DFT results

Within r²SCAN, Ti2CoB6 in Pmma is found to have a bulk modulus B of 259 GPa. scandium titanium ruthenium oxide (ScTiRuO6) in P312, trigonal was studied in r2SCAN+U, where its bulk modulus B equals 186 GPa. intermetallic Fe6PdCuAl8 in P4/mmm, tetragonal was studied in r²SCAN, where its bulk modulus B equals 127 GPa. Co5Ni2 in C2/m was studied in r²SCAN, where its bulk modulus B equals 221 GPa. calcium chromium silicide (CaCrSi) in P4/nmm, tetragonal was studied in r²SCAN, where its bulk modulus B equals 60 GPa. Within r2SCAN+rVV10, intermetallic PdHg4 in Im-3m, cubic is found to have a bulk modulus B of 70 GPa. Ta3Fe6ZnGeSb in Imm2, orthorhombic was studied in r²SCAN, where its bulk modulus B equals 166 GPa. Within r2SCAN+rVV10, BaHg3Sc2Ru2O12 in Pn-3, cubic is found to have a bulk modulus B of 183 GPa. intermetallic Co3Pt in P4/mmm, tetragonal was studied in r²SCAN, where its bulk modulus B equals 213 GPa. Within r²SCAN, KCuHfS3 in Cmcm is found to have a bulk modulus B of 45 GPa. nickel niobium oxide (NiNbO4) in C2/m, monoclinic was studied in r²SCAN, where its bulk modulus B equals 171 GPa. SiI4 in Pa-3, cubic was studied in r²SCAN, where its bulk modulus B equals 4 GPa. zinc gallium tin nitride (ZnGa2SnN4) in Pc, monoclinic was studied in r²SCAN, where its bulk modulus B equals 174 GPa. Within r2SCAN+rVV10, Mo5O14Cl2 in Cm, monoclinic is found to have a bulk modulus B of 39 GPa. Experiment gives MoS2 (P63/mmc) a bulk modulus of 53.4 GPa (powder, energy-dispersive synchrotron XRD in a diamond anvil cell). 2H-MoS2 was studied in r2SCAN+rVV10, where its bulk modulus B equals 58 GPa. La6Co5GeC5 in P-1, triclinic was studied in r²SCAN, where its bulk modulus B equals 90 GPa. CdGaAsS in R3m was studied in r²SCAN, where its bulk modulus B equals 66 GPa. sodium ruthenium fluoride (Na2RuF6) in P4_2/mnm, tetragonal was studied in r²SCAN, where its bulk modulus B equals 41 GPa. Within r²SCAN, Mn2NiSb in Pmn21 is found to have a bulk modulus B of 70 GPa. NaCdBi in F-43m was studied in r2SCAN+rVV10, where its bulk modulus B equals 34 GPa. Ca3NiSi6 in P-3m1 was studied in GGA-PBEsol, where its bulk modulus B equals 75 GPa. Cr2TeO6 in P4_2/mnm, tetragonal was studied in r2SCAN+U, where its bulk modulus B equals 222 GPa. Within r²SCAN, AlSiCN in Pna2_1, orthorhombic is found to have a bulk modulus B of 215 GPa. As measured, GeO2 (amorphous) has a bulk modulus of 23 GPa. Within r²SCAN, GeO2 in C2/m is found to have a bulk modulus B of 108 GPa.